| Formula | Symmetry | Case | Theory | Result | experiment |
|---|---|---|---|---|---|
| tetragonal SrTiN2 | P4/nmm | - | HSE | calculated minimum direct band gap 1.99 eV; mass density 4.72 g/cm³; decomposition energy ΔE_d (compound minus competing phases) -147 meV/atom | band gap = 1.63 eV (polycrystal, optical absorption edge) |
| orthorhombic lead monosulfide | Pnma | start: r²SCAN | GW (G0W0@r2SCAN) | calculated band gap E_g 1.80 eV | PbS (phase not stated): band gap = 0.4 eV (298 K, depends on assumed effective masses, p-n junction measurements) |
| monoclinic La5AlSi2O13 | Pm | - | r²SCAN | shear modulus G 56 GPa; Young modulus 146 GPa | - |
| hexagonal Zr3GaC2 | P63/mmc | - | r²SCAN | shear modulus G 112 GPa; Young modulus 271 GPa | - |
| monoclinic Cu2HfSe3 | C2/m | - | HSE | calculated band gap E_g 1.20 eV | - |
| α-Fe2O3 | R-3c | - | r2SCAN+U | largest atom-resolved magnetic moment 3.89 μ_B; net magnetization 0.00 T; ferromagnetic stabilization energy relative to the lowest competing magnetic order -254 meV per magnetic atom | ordered moment = 5 μB (α, corundum, for Fe), saturation magnetisation = 0.00314 T (α (hematite, corundum type), weak moment of canted antiferromagnet) |
| Li2ZrN2 | P-3m1 | (0001) surface | r²SCAN | valence band maximum below the vacuum level 2.42 eV | - |
| orthorhombic YbAuSi | Imm2 | - | r2SCAN+rVV10 | mean atomic volume 19.2 Å³/atom | volume = 19.49 Å³/atom (diffraction) |
| (21-30)-oriented hexagonal Sc6ReSb2 surface | P-62m | - | r2SCAN+rVV10 | surface formation energy 1.31 J m⁻² | - |
| tetragonal Cs2AlHF4 | P4/mmm | - | r²SCAN | shear modulus G 16 GPa; Young modulus 39 GPa | - |
| orthorhombic Hf4NiGe4 | Pnma | - | GGA-PBEsol | mean atomic volume 17.0 Å³/atom | - |
| rhombohedral Mg3WO6 | R-3 | - | r²SCAN | elongation of the Wulff shape 1.03; flatness of the minimum-surface-energy crystal shape 1; largest {hkl} Wulff area fraction 35 %; average surface energy γ_avg of the Wulff particle 1.18 J m⁻²; formation energy of a 5-nanometer particle -2.649 eV atom⁻¹; sphericity Ψ of the equilibrium particle shape 0.96 | - |